crystal  symmetry  system  theory  remark  calculated energy band gap [eV]  experimental value
SrTcO$_{3}$  C2/m  (100) surface, 12.2 Å thick film  PBEsol  -  0.4  -
OsTlO3  R-3  (11-20) surface, 10.7 Å film  HSE12s+SOC  -  0.2  -
Ir (iridium)  -  (0001) slab, ~13 Å thick, outermost Ir replaced by Ru  HISS+SOC  -  0.0  -
Cu$_{2}$GeSe$_{2}$Te  Imm2  (100) surface, 8.1 Å thick film  r2SCAN  doubtful: the gap is so narrow that the bands may be crossed or inverted  0.0  -
BaSbAs  P3m1  (11$\bar{2}$0) surface, 12.0 Å thick film  HSE06  -  0.0  -
CaZnPtGe$_{2}$  I$\bar{4}$m2  -  HSE06  -  0.0  -
RuPt4Al2  I4mm  -  PBEsol  -  0.0  -
BaAg$_{5}$Zn$_{2}$  Immm  (010) surface, 7.6 Å thick film  HSE06  -  0.0  -
CsTeSe$_{3}$  P2$_{1}$/c  (001) surface, 13.1 Å thick film  HISS  -  1.6  -
La$_{3}$AuGa$_{3}$Ge$_{2}$  P$\bar{6}$2m  (10$\bar{1}$0) surface, 6.3 Å thick film  HISS  -  0.0  -
Pd$_{7}$In  I4/mmm  -  HSE06  -  0.0  -
Ga$_{2}$SeS  P$\bar{3}$m1  freestanding sheet, thickness of 3 layers  rVV10  -  1.6  -
Li$_{2}$SrSnSe$_{4}$  I$\bar{4}$2m  (100) surface, 10.5 Å thick film  HISS+SOC  -  3.2  -
ZrGe  Pnma  -  r²SCAN+D3(BJ)  -  0.0  band gap 0 eV (metallic, no gap)
Hf5TiTe6  P-62m  -  PBEsol+DMFT  -  0.0  -
Hf$_{3}$VSe$_{6}$Te$_{2}$  Pm  freestanding sheet, thickness of 2 layers  HSE06+D3(BJ)  -  0.0  -
LiCaCoH6  F-43m  (110) surface, 7.1 Å film  HSEsol  -  4.2  -
TiPt$_{2}$Zn$_{2}$  C2/m  -  HSEsol  -  0.0  -
famatinite-type InGa$_{3}$N$_{4}$  -  (100) surface, 4.6 Å thick film  HSE06  -  1.4  In0.25Ga0.75N (alloy, wurtzite, P63mc): band gap 2.71 eV (film, spectroscopic ellipsometry)
MgCd2Cu  Fmmm  -  r2SCAN  -  0.0  -
TaNbO$_{5}$  Cm  -  r2SCAN  doubtful: it relaxed to a cell whose proportions differ from the given one's by over 8%  3.3  -
Ac$_{2}$SiBr$_{2}$  P$\bar{3}$m1  -  rev-vdW-DF2  -  0.4  -
La6NO5  C2/m  (010) surface, 16.3 Å film  HSE06  -  0.0  -
ZnTe (zinc telluride)  F$\bar{4}$3m  -  optB86b-vdW  -  1.1  band gap 2.25 eV (cubic, 300 K)